Q: What does LDA give for neutral Bi on the Mg site (Bi_Mg) (site 3 of 5) in Mg₁₄InBi [#123] (32-atom cell, from the pure elements) (remark: doubtful: it includes the strain energy of another functional's geometry)?
A: The defect formation energy is 0.1 eV.

Task: estimate the HSE06 result for a neutral Rh vacancy (V_Rh) in Ca₂Rh₃P [#166] (24-atom cell).
Answer: near-Fermi-level density of states (DOS, window half-width ≈ 0.4 eV) 0.349 states/eV per atom

Task: estimate the r2SCAN result for Ag on the Mn site (Ag_Mn) (12-fold site) in antiperovskite tetramanganese nitride [#221] (1 in 32).
Answer: near-Fermi-level density of states (DOS, window half-width ≈ 0.4 eV) 0.721 states/eV per atom, spin polarization near the Fermi level -49.17 %, total magnetic moment per cell 108.4 μ_B and max. atomic spin moment ms 4.022 μ_B

Q: What does r2SCAN give for the Sc₄CoCu₃(110) surface [#123] (4.5 Å film)?
A: The near-Fermi-level density of states (DOS, window half-width ≈ 0.2 eV) is 0.863 states/eV per atom, the spin polarization near the Fermi level is -18.01 % and the max. atomic spin moment ms is 1.172 μ_B.

Q: What does PBEsol give for a neutral Ga vacancy (V_Ga) in NbMnCoGa [#216] (32-atom cell)?
A: The spin polarization near the Fermi level is -9.07 %.

Q: What does HISS give for the BaCrS₂(100) surface [#129] (6.8 Å film)?
A: The ionization energy is 3.9 eV.

Q: What does HSE06 give for the (0001) surface of Hf6In2N [P-3m1] (10.2 Å film)?
A: The E_vac − EF is 4.3 eV.

Q: What does r2SCAN+D3(BJ)-ATM give for H on the O site (H_O) (next to 4 La) in lanthanum stannate pyrochlore (1 in 28) (remark: doubtful: the moment doesn't fit the electron count, so bands are partly filled on this k-mesh)?
A: The total magnetic moment per cell is 0.889 μ_B and the max. atomic spin moment ms is 0.056 μ_B.

Task: estimate the HSE06 result for a neutral As-on-Se antisite (site 1 of 2) in Y4SbAsSe2 [P2/m] (32-atom cell).
Answer: near-Fermi-level density of states (DOS, window half-width ≈ 0.4 eV) 0.274 states/eV per atom

Task: estimate the PBEsol result for the Zr₃TiMo₂N₆(100) surface [#12] (15.5 Å film).
Answer: E_vac − EF 3.9 eV

Q: What does HSE06 give for the Sc₃Cu₄Si₂(10-10) surface [#189] (11.0 Å film)?
A: The E_vac − EF is 3.5 eV.

Task: estimate the r2SCAN result for a (100)-oriented slab of Ti₂Pd₂In (about 11 Å thick (on the ordered crystal's own axes), with Cu for the outermost Pd).
Answer: spin polarization near the Fermi level 13.60 % and max. atomic spin moment ms 1.173 μ_B

Q: What does r2SCAN give for Ni on the Pt site (Ni_Pt) (site 5 of 5) in CrRhPt₁₄ [#123] (1 in 28)?
A: The near-Fermi-level density of states (DOS, window half-width ≈ 0.4 eV) is 1.248 states/eV per atom, the spin polarization near the Fermi level is 9.65 % and the max. atomic spin moment ms is 3.073 μ_B.

Q: What does HSE06 give for Ba₂SrSi₃O₉ [#166]?
A: The mass per unit volume is 5.731 g cm⁻³, the avg. NN distance rNN is 1.992 Å, the lattice parameter along the a axis is 5.465 Å, the unit cell dimension c is 19.85 Å, the mean bond length at the Ba site for 12-fold coordination is 2.780 Å and the mean bond length at the Sr site for 12-fold coordination is 2.764 Å.

Q: What does PBEsol give for the MoRu₂Si(110) surface [#123] (8.1 Å film)?
A: The near-Fermi-level density of states (DOS, window half-width ≈ 0.2 eV) is 0.776 states/eV per atom.

Q: What does HSE06 give for a 2D sheet of CoO₈Cl₂?
A: The calculated widest DOS gap near the Fermi level EF is 4.917 eV, the calculated ε(lowest unoccupied) − ε(highest occupied) is 4.917 eV and the max. atomic spin moment ms is 2.723 μ_B.

Task: estimate the MACE-MPA-0 (machine-learned potential) result for Ta on the vanadium site (Ta_V) in Rb₂VAs₂ [#72] (1 in 6).
Answer: substitutional energy -0.1 eV

Q: What does r2SCAN give for Mg on the Li site (Mg_Li) (next to 6 Cl) in ordered LiCl₀.₇₅Br₀.₂₅ [#221] (1 in 32)?
A: The lattice parameter along the a axis is 5.223 Å, the average bond length at the dopant site (6 nearest neighbors) is 2.790 Å and the relative change in volume per atom is 2.037 %.

Task: estimate the r2SCAN+rVV10 result for the IrNi(10-10) surface [#166] (4.6 Å film).
Answer: E_vac − EF 5.2 eV

Task: estimate the HSE06 result for Au₃Ga₂Al [#59].
Answer: calculated E_gap 0.0 eV

Q: What does PBEsol give for Ni substituting for Al (site 1 of 2) in D022 NbAl3 [I4/mmm] (1 in 27)?
A: The near-Fermi-level density of states (DOS, window half-width ≈ 0.4 eV) is 0.359 states/eV per atom.

Q: What does r2SCAN give for the MgSc₄PtCu₂(10-10) surface [#166] (5.4 Å film)?
A: The near-Fermi-level density of states (DOS, window half-width ≈ 0.2 eV) is 0.904 states/eV per atom.

Q: What does PBEsol+U give for a neutral O vacancy (V_O) (site 3 of 4) in UPb₂TeO₈ [#14] (24-atom cell)?
A: The total magnetic moment per cell is 2 μ_B and the max. atomic spin moment ms is 0.821 μ_B.

Measurements on HfO2 (P21/c) find a = 5.117, b = 5.175, c = 5.291 Å (on the paper's own axes) and a density of 10.108 g/cm³ (monoclinic, baddeleyite type, 298 K, X-ray density).
Task: estimate the HSE06 result for monoclinic hafnium oxide.
Answer: lattice parameter along the a axis 5.127 Å, cell parameter along the b axis 5.175 Å, unit cell dimension c 5.301 Å, mass per unit volume 10.08 g cm⁻³, avg. NN distance rNN 2.075 Å and angle β between the conventional lattice vectors a and c 99.56 °